A neutral Se-on-S antisite defect (Se<sub>S</sub>) (site 2 of 2) in ordered MoSSe<sub>0.5</sub>Te<sub>0.5</sub> (P-6m2) (36-atom cell) was studied in HSE06+D3(BJ), where its calculated widest gap near the Fermi level equals 0.732 eV and its calculated gap between filled and empty levels equals 0.732 eV. Mg<sub>3</sub>MoO<sub>6</sub> (R3) was studied in OFR2, where its calculated widest gap near the Fermi level equals 2.526 eV and its calculated gap between filled and empty levels equals 2.526 eV. YAgSeTe (Cmm2) was studied in DD-RSH-CAM+SOC, where its calculated widest gap near the Fermi level equals 1.525 eV and its calculated gap between filled and empty levels equals 1.525 eV. A substitutional N impurity at the S site (N<sub>S</sub>) (6-fold site) in SrCuInS<sub>3</sub> (Cmcm) (1 in 18) was studied in HSE06 (remark: doubtful: a hybrid seldom loses a moment, so this one has probably kept a false state from its start), where its calculated widest gap near the Fermi level equals 1.298 eV, its calculated gap between filled and empty levels equals 0.000 eV, its net spin moment of the cell equals 0.000 μB and its largest spin moment on one atom equals 0.087 μB. Within r2SCAN+D3(BJ), ZrTiSn2Se8 (P3m1) is found to have a calculated widest gap near the Fermi level of 0.350 eV and a calculated gap between filled and empty levels of 0.350 eV. In the lab, undoped HfO2 (phase not stated) shows a band gap of 5.65 eV (indirect). Within GGA-PBEsol, a substitutional Cu impurity at the Hf site (Cu<sub>Hf</sub>) in cotunnite HfO<sub>2</sub> (12.5% Cu) is found to have a calculated widest gap near the Fermi level of 3.069 eV and a calculated gap between filled and empty levels of 0.233 eV. A neutral H interstitial in Ba2CoGe2O7 (P-421m) (24-atom cell) was studied in HSE06, where its calculated widest gap near the Fermi level equals 2.195 eV, its calculated gap between filled and empty levels equals 2.195 eV, its net spin moment of the cell equals 5 μB and its largest spin moment on one atom equals 2.598 μB. Zn substituting for In (next to 2 As and 2 P) in In4AlPAs4 (I-4m2) (1 in 12) was studied in HSE06, where its calculated widest gap near the Fermi level equals 0.933 eV and its calculated gap between filled and empty levels equals 0.000 eV. Within GGA-PBEsol, LaY<sub>2</sub>Sc<sub>3</sub>O<sub>9</sub> (P1) (remark: doubtful: it relaxed to a cell whose proportions differ from the given one's by over 8%) is found to have a calculated widest gap near the Fermi level of 3.285 eV and a calculated gap between filled and empty levels of 3.285 eV. When AgAlO2 (β, cristobalite type) is measured, the band gap is 2.83 eV. 2H-AgAlO<sub>2</sub> was studied in HSE06, where its calculated widest gap near the Fermi level equals 2.884 eV and its calculated gap between filled and empty levels equals 2.884 eV. When undoped Zn2In2S5 (IIIa, R3m) is measured, the band gap is 2.65 eV (77 K, direct, E perpendicular to c, reflection). Within BEEF-vdW, a substitutional Br impurity at the S site (Br<sub>S</sub>) (next to 1 Zn) in Zn<sub>2</sub>In<sub>2</sub>S<sub>5</sub> (R3m) (1 in 20) is found to have a calculated widest gap near the Fermi level of 0.202 eV and a calculated gap between filled and empty levels of 0.000 eV. A substitutional Ge impurity at the P site (Ge<sub>P</sub>) (site 1 of 2) in BaCoP<sub>2</sub>O<sub>7</sub> (P-1) (1 in 12) was studied in HSE06 (remark: doubtful), where its calculated widest gap near the Fermi level equals 2.102 eV. Within r²SCAN, a 2D slab of CoC<sub>4</sub>N<sub>2</sub>H<sub>4</sub>Cl<sub>2</sub> (remark: doubtful) is found to have a calculated widest gap near the Fermi level of 1.161 eV and a calculated gap between filled and empty levels of 1.161 eV. Within r²SCAN, a substitutional Na impurity at the Li site (Na<sub>Li</sub>) (site 2 of 2) in Li<sub>2</sub>LaYTe<sub>4</sub> (P2/m) (1 in 8) is found to have a calculated widest gap near the Fermi level of 1.476 eV and a calculated gap between filled and empty levels of 1.476 eV. Ta substituting for V in MgVO3 (Cmcm) (1 in 6) was studied in HSE06 (remark: doubtful), where its calculated widest gap near the Fermi level equals 2.825 eV. A neutral vacant Tl site (Vac<sub>Tl</sub>) in KTlCl<sub>2</sub> (R-3m) (28-atom cell) was studied in HSE06, where its calculated widest gap near the Fermi level equals 4.768 eV and its calculated gap between filled and empty levels equals 0.000 eV. Within N12, a neutral vacant Na site (Vac<sub>Na</sub>) (site 2 of 2) in Na<sub>2</sub>LaYSe<sub>4</sub> (P2/m) (32-atom cell) (remark: doubtful: the moment doesn't fit the electron count, so bands are partly filled on this k-mesh) is found to have a calculated widest gap near the Fermi level of 2.071 eV and a calculated gap between filled and empty levels of 0.000 eV. Within DD-RSH-CAM, a neutral Cd-on-Zn antisite defect (Cd<sub>Zn</sub>) in MgCdZnO<sub>3</sub> (C2/m) (36-atom cell) is found to have a calculated widest gap near the Fermi level of 3.341 eV and a calculated gap between filled and empty levels of 3.341 eV. A substitutional As impurity at the Si site (As<sub>Si</sub>) in wurtzite-stannite Cu<sub>2</sub>HgSiS<sub>4</sub> (1 in 4) was studied in r²SCAN (remark: doubtful: a missing or small moment may come from starting with too little spin, or none), where its calculated widest gap near the Fermi level equals 0.488 eV and its calculated gap between filled and empty levels equals 0.000 eV. In the lab, undoped ZnO (wurtzite, P63mc) shows a band gap of 3.37 eV. A substitutional Cd impurity at the Zn site (Cd<sub>Zn</sub>) (site 4 of 5) in ZnO (P3m1) (1 in 15) was studied in HSE06, where its calculated widest gap near the Fermi level equals 2.267 eV and its calculated gap between filled and empty levels equals 2.267 eV. In experiments on undoped GeBi2Te4 (R-3m), the band gap is 0.2 eV (0 K). Cd substituting for Bi in GeBi2Te4 (R-3m) (1 in 8) was studied in optB86b-vdW, where its calculated widest gap near the Fermi level equals 0.701 eV and its calculated gap between filled and empty levels equals 0.000 eV. Ge<sub>2</sub>SiN<sub>4</sub> (I4<sub>1</sub>/amd) was studied in GGA-PBEsol, where its calculated widest gap near the Fermi level equals 1.650 eV and its calculated gap between filled and empty levels equals 1.650 eV. Within CAM-B3LYP, a substitutional As impurity at the Bi site (As<sub>Bi</sub>) in RbNa<sub>2</sub>Bi (Pmmn) (12.5% As) is found to have a calculated widest gap near the Fermi level of 2.362 eV and a calculated gap between filled and empty levels of 2.362 eV. As measured, undoped ZnSnO3 (R-3) has an optical gap of 3.7 eV (at an unstated temperature, by optical absorption). A substitutional C impurity at the Zn site (C<sub>Zn</sub>) in ilmenite ZnSnO<sub>3</sub> (1 in 8) was studied in PBE0 (remark: doubtful), where its calculated widest gap near the Fermi level equals 2.241 eV. A substitutional P impurity at the Se site (P<sub>Se</sub>) (next to 4 Zn) in ordered Mg<sub>0.5</sub>Zn<sub>0.5</sub>S<sub>0.5</sub>Se<sub>0.5</sub> (Cm) (16.7% P) was studied in HSE06, where its calculated widest gap near the Fermi level equals 2.684 eV and its calculated gap between filled and empty levels equals 0.000 eV. A neutral Te vacancy (site 5 of 7) in Zn8STe7 (R3m) (48-atom cell) was studied in LDA (remark: doubtful: the cells may differ in a second way, such as a distortion that only some of them made, so their differences needn't come from the stated change), where its calculated widest gap near the Fermi level equals 0.418 eV and its calculated gap between filled and empty levels equals 0.418 eV. In experiments on GeSe2 (amorphous), the optical gap is 2.2 eV (optical absorption). GeSe2 (I-42d) was studied in sX-LDA, where its calculated widest gap near the Fermi level equals 2.220 eV and its calculated gap between filled and empty levels equals 2.220 eV. BaH<sub>2</sub>I<sub>2</sub>O<sub>7</sub> (C2/c) was studied in GW (G0W0@r2SCAN), where its calculated widest gap near the Fermi level equals 5.724 eV and its calculated gap between filled and empty levels equals 5.724 eV. Within HSE06, neutral interstitial Cd (Cd<sub>i</sub>) in K<sub>2</sub>CdAsH (P2<sub>1</sub>/m) (30-atom cell) is found to have a calculated widest gap near the Fermi level of 1.494 eV and a calculated gap between filled and empty levels of 1.494 eV. A substitutional P impurity at the O site (P<sub>O</sub>) (site 3 of 3) in Ca<sub>2</sub>Al<sub>2</sub>O<sub>5</sub> (Ima2) (1 in 20) was studied in DD-PBE0 (remark: doubtful), where its calculated widest gap near the Fermi level equals 2.959 eV. Sc3AlO6 (Cmc21) was studied in AM05, where its calculated widest gap near the Fermi level equals 4.187 eV and its calculated gap between filled and empty levels equals 4.187 eV. Al substituting for Hg (site 2 of 2) in CuHgSeBr (Pmma) (1 in 8) was studied in GGA-PBEsol, where its calculated widest gap near the Fermi level equals 0.341 eV and its calculated gap between filled and empty levels equals 0.000 eV.